crystal & symmetry & functional & remark & result & experimental value \\
\hline
Mn$_{3}$ReO$_{8}$ & No. 164 & DFT (r2SCAN) & - & largest atomic magnetic moment 3.02 μ_B; saturation magnetisation μ_0M_s 0.00 T; energy change from FM to the most stable non-FM ordering -58 meV per magnetic atom & - \\
Mn$_{2}$CoGa & No. 44 & DFT (r2SCAN) & - & largest atomic magnetic moment 3.54 μ_B; saturation magnetisation μ_0M_s 0.00 T; magnitude of the spin polarization at the Fermi level 0.00 % & Mn2CoGa (F-43m): net moment 0.512 μB/atom (at 2 K, by magnetometry, on a single crystal) \\
Ti3H2Se3 & P-62m & DFT (r2SCAN) & - & largest atomic magnetic moment 0.38 μ_B; saturation magnetisation μ_0M_s 0.17 T; magnitude of the spin polarization at the Fermi level 34 %; energy change from FM to the most stable non-FM ordering 5 meV per magnetic atom & - \\
CrSb$_{2}$O$_{7}$ & No. 15 & r2SCAN+U+rVV10 & the magnetic order is undecided & largest atomic magnetic moment 2.01 μ_B; saturation magnetisation μ_0M_s 0.22 T; magnitude of the spin polarization at the Fermi level 100 %; energy change from FM to the most stable non-FM ordering 2.3 meV per magnetic atom & - \\
Lu2NiO5 & P212121 & r2SCAN+U & - & largest atomic magnetic moment 0.99 μ_B; saturation magnetisation μ_0M_s 0.00 T; energy change from FM to the most stable non-FM ordering -5 meV per magnetic atom & - \\
MnAlB$_{4}$ & No. 191 & DFT (r2SCAN) & - & largest atomic magnetic moment 3.38 μ_B; saturation magnetisation μ_0M_s 0.00 T; magnitude of the spin polarization at the Fermi level 0.00 %; energy change from FM to the most stable non-FM ordering -42 meV per magnetic atom & - \\
SrLa$_{2}$MnAl$_{2}$O$_{9}$ & No. 139 & hybrid DFT (HSE06) & - & largest atomic magnetic moment 2.53 μ_B; saturation magnetisation μ_0M_s 0.00 T; energy change from FM to the most stable non-FM ordering -25 meV per magnetic atom & - \\
Sr$_{2}$CoPdO$_{4}$ & No. 31 & r2SCAN+U & - & largest atomic magnetic moment 2.50 μ_B; saturation magnetisation μ_0M_s 0.00 T; energy change from FM to the most stable non-FM ordering -44 meV per magnetic atom & - \\